formula, space group, system, measured, method, remark, result
hexagonal Pt₂Si, P6₃/mmc, P = 16 GPa, -, PBE, -, DOS within ~0.2 eV of EF 0.471 states/eV per atom
orthorhombic MgZn₂O₃, Cmc2₁, (010)-plane biaxial strain: -1%, -, PBE, -, d_max from O to its first coordination shell 2.011 angstrom; out-of-plane strain ε⊥ for the (010) orientation 1.039 %
W3MoGe2Si6, C2/m, -2% biaxial strain in the (100) plane, -, PET-OMat-S (machine-learned potential), -, V/N 13.7 Å3/atom
monoclinic Ni₃Ag₃Bi₂, Pm, -, -, AM05, -, DOS within ~0.2 eV of EF 0.559 states/eV per atom
orthorhombic ScGeSbTe₄, Cmme, "under biaxial strain of +1.6% in the (001) plane, other dimensions fixed", -, PBE, -, average nearest-neighbor distance 3.003 angstrom; minimum distance from Sc to its nearest neighbors 2.997 angstrom; d_max from Sc to its first coordination shell 3.005 angstrom
rutile SnO2, P42/mnm, +1% biaxial strain in the (001) plane, "unstrained SnO2 (rutile, P42/mnm): band gap 3.5 eV", GW (G₀W₀@PBE), -, calculated Eg^dir 1.642 eV
Ti2SiGe, Pmmm, -, -, PBE, -, V/N 15.6 Å3/atom
RbLiSO, P3m1, -, -, PBE, -, ΔHf -0.97 eV/atom
Zn2AsBr, R3m, +1.5% uniaxial strain along [11-20], -, PET-OMAD-S (machine-learned potential), -, V/N 25.0 Å3/atom
rhombohedral ScBiAl₂O₆, R3, under uniaxial strain of -0.8% in the [0001] direction, -, PBE0, "doubtful: the step to a band edge, which was taken from another method's bands, may not hold here", calculated E_gap 4.93 eV
hexagonal ordered W₀.₅Mo₀.₅S₂, P6̄m2, under uniaxial strain of -2.4% in the [112̄0] direction, -, PET-OMAD-S+D3(BJ) (machine-learned potential), -, V/N 16.2 Å3/atom
trigonal ordered WS₁.₅Se₀.₅, P3m1, "under biaxial strain of +1% in the (0001) plane, other dimensions fixed", -, PBEsol, -, calculated Eg^dir 1.294 eV
Cd₂PI, -, "freestanding sheet, in the unit cell of Cd₂AsI", -, rSCAN, -, electron affinity 3.86 eV
cubic Co, Fm3̄m, -, "saturation moment per atom 1.75 μB (fcc, 0 K)", PBE, -, magnetic moment per atom 1.63 Bohr magnetons per atom
monoclinic GeZn₆O₇, C2/m, -, -, PBE, -, calculated Eg^dir 1.571 eV
ZnAl2O4 spinel, Fd-3m, -1.6% biaxial strain in the (001) plane, unstrained ZnAl2O4 (Fd-3m): volume 9.44 Å³/atom (diffraction), PBE, -, V/N 9.6 Å3/atom